Computed values

compound; space group; system; functional; result; experiment
3R-WSe2; -; -; rVV10; "softest optical mode frequency at q = 0 (negative if unstable) 164.0 cm-1; average lattice thermal conductivity at 300 K 30.36 W m⁻¹ K⁻¹; lattice thermal conductivity κ⊥ (normal to c) at 300 K 44.24 W m⁻¹ K⁻¹; average lattice thermal conductivity of the isotopically pure crystal at 300 K 32.32 W m⁻¹ K⁻¹"; "WSe2 (P63/mmc): thermal conductivity 40 W/(m K) (in the basal plane, 295 K, time-domain thermoreflectance); WSe2 (phase not stated): thermal conductivity 0.05 W/(m K) (along c, record low value, not typical of bulk crystal)"
monoclinic Mg2Zn2S3Se; Pm; +1.6% uniaxial strain along [010]; PBEsol; "softest optical mode frequency at q = 0 (negative if unstable) 63.56 cm-1; one-third of the trace of the high-frequency dielectric tensor 5.262; direction-averaged n(0) 2.294"; -